Computed values

At the DFT-HSE06 level, NaBiTeS (No. 160) shows a calculated band gap of 2.02 eV.
At the DFT-HSE06 level, BaSr₃S₄ (No. 65) shows a calculated band gap of 3.30 eV.
According to DFT-HSE06, Ti₇Te₁₂ (No. 2) has a calculated band gap of 0.00 eV.
According to DFT-HSE06, BaFeF₅ (No. 15) has a calculated band gap of 4.92 eV.
At the DFT-HSE06 level, Hf₃ZrN₂ (No. 164) shows a calculated band gap of 0.00 eV.
According to DFT-HSE06, CaCuMnTe3 (P21/m) has a calculated band gap of 0.00 eV.
According to GW (G0W0@r2SCAN), gamma-Sr₂GeSe₄ has a calculated band gap of 3.33 eV. Measurements on it find a band gap of 2.0 eV (optical).
According to DFT-HSE06, jeremejevite Al₆(BO₃)₅F₃ has a calculated band gap of 8.22 eV.
At the DFT-HSE06 level, GdPoCl (No. 129) shows a calculated band gap of 0.89 eV.
According to DFT-HSE06, AgAlP₂Se₆ (No. 5) has a calculated band gap of 1.99 eV. As measured, AgAlP2Se6 (monoclinic) has a band gap of 2.42 eV.
According to DFT-HSE06, Mn₂Se₃ (No. 166) has a calculated band gap of 0.00 eV.
According to DFT-HSE06, CaY2Se4 (Pnma) has a calculated band gap of 1.94 eV.
At the DFT-r2SCAN level, GaRhS₃ (No. 62) shows a calculated band gap of 1.72 eV.
At the DFT-HSE06 level, Cs₃Rb₃NiF₈ (No. 166) shows a calculated band gap of 4.73 eV.
According to DFT-r2SCAN, Yb₈Tl₃ (No. 2) has a calculated band gap of 0.00 eV.
At the r2SCAN+rVV10 level, Cs₂KDyCl₆ (No. 225) (remark: 4f levels left out) shows a calculated band gap of 5.84 eV.